compound & symmetry & system & observed & functional & remark & result \\
\hline
In$_2$Sb$_4$Te$_9$ & - & two-dimensional (2D) nanosheet & - & DFT (PBEsol) & - & ionisation energy 4.89 eV \\
MoP & P6$_3$/mmc, #194 & [1-100] axis strained uniaxially by -3% & - & DFT (PBE) & doubtful & density of states at the Fermi energy 0.447 states/eV per atom \\
Hf$_2$ZrSe$_6$ & P-3m1, #164 & (0001) biaxial strain, ε = -0.8% & - & r²SCAN+rVV10 & - & calculated direct gap E$_g$,dir 1.322 eV \\
TiVS4 & - & sheet & - & DFT (PBE) & - & density of states N(E) averaged over approximately E$_F$ ± 0.2 eV 0.511 states/eV per atom; near-E$_F$ spin polarization 51.98 %; largest on-site spin moment 0.851 μ_B \\
CdZnSnO$_4$ & Pmma, #51 & [001] axis strained uniaxially by +3% & - & DFT (PBEsol) & - & total energy per atom referenced to zero strain 3.945 meV atom⁻¹; uniaxial stress σ (positive in tension) 3.397 GPa \\
alpha-BiFeO$_3$ & - & [0001] axis strained uniaxially by -2% & unstrained BiFeO3 (perovskite, R3c): ordered moment = 3.7 μB (for Fe, neutron diffraction) & DFT (PBEsol) & - & largest on-site spin moment 3.589 μ_B; total energy per atom referenced to zero strain 2.123 meV atom⁻¹; uniaxial stress σ (positive in tension) -2.503 GPa \\
AgCuO$_4$ & Amm2, #38 & - & - & DFT (PBE) & - & ΔE$_f$ 0.21 eV/atom \\
SnPtTe4 & - & sheet & - & HSE03 & - & ionisation energy 5.01 eV \\
In$_4$Ga$_2$Se$_5$S & - & two-dimensional (2D) nanosheet, strained -0.75% along both in-plane axes & - & PBE0@PBE & doubtful & E$_{vac}$ − E$_{CBM}$ 3.52 eV \\
TiTaNiAl9 & Fmm2 & - & - & PET-OMat-S (machine-learned potential) & - & lowest zone-center optical phonon frequency (negative if imaginary) -38.46 cm^-1 \\
PdAg$_7$ & Pmm2, #25 & - & - & r2SCAN meta-GGA & - & density of states N(E) averaged over approximately E$_F$ ± 0.2 eV 0.267 states/eV per atom \\
TiSi & Cmmm, #65 & - & - & DFT (PBE) & - & density of states N(E) averaged over approximately E$_F$ ± 0.2 eV 0.596 states/eV per atom \\
Pt3TeSe5 & P3m1 & +0.8% biaxial strain in the (0001) plane & - & r²SCAN+D3(BJ) & - & atomic volume 21.4 Å3/atom \\
BN & F-43m & +1.2% uniaxial strain along [110] & unstrained BN (F-43m): electronic permittivity = 4.5 & r2SCAN meta-GGA & - & lowest zone-center optical phonon frequency (negative if imaginary) 1011 cm^-1; direction-averaged optical dielectric constant 4.469 \\
Ba2RuSnO6 & P4/mmm & +2% uniaxial strain along [100] & - & PET-OMat-S (machine-learned potential) & - & total energy per atom referenced to zero strain 3.426 meV atom⁻¹; uniaxial stress σ (positive in tension) 3.885 GPa \\
FeAg & R-3m, #166 & (10-10) biaxial strain, ε = -0.8% & - & EAM (force field) & - & total energy per atom referenced to zero strain 1.155 meV atom⁻¹; mean in-plane normal stress in the tension-positive convention -1.554 GPa \\
NbPI & P-6m2, #187 & - & - & rev-vdW-DF2 & - & ΔE$_f$ -0.31 eV/atom \\
Sn7ZnO8 & Cm & +2% uniaxial strain along [100], other dimensions held & - & rev-vdW-DF2 & - & mean nearest-neighbour (NN) spacing 2.137 Å; d$_{min}$(Sn–first shell) 2.140 Å; maximum first-shell Sn–neighbour separation r$_{max}$ 2.407 Å \\
W2S3Se & - & sheet, +3% uniaxial strain along a shortest lattice vector & - & GFN1-xTB (tight binding) & - & total energy per atom referenced to zero strain 8.574 meV atom⁻¹; uniaxial stress as force per unit width (positive for tension) 2.926 N/m \\
bct In & - & - & bulk modulus = 41.1 GPa (fct) & DFT (PBEsol) & - & bulk modulus B 43 GPa \\
rock-salt LaS & Fm-3m, #225 & (001) biaxial strain, ε = +2% & - & PBE+D3(BJ) & without LO-TO splitting & ω$_{max}$(Γ) 271 cm^-1 \\
RuSi & P2$_1$3, #198 & in the unit cell of MnSi & - & DFT (PBEsol) & - & mean nearest-neighbour (NN) spacing 2.310 Å; mean bond length between the Ru site and its 13 nearest neighbours 2.558 Å \\
WHf3S4Te4 & P3m1 & - & - & rVV10 & - & density of states N(E) averaged over approximately E$_F$ ± 0.4 eV 0.566 states/eV per atom \\
WMoS$_4$ & - & two-dimensional (2D) nanosheet & - & MS2 & - & ionisation energy 5.99 eV \\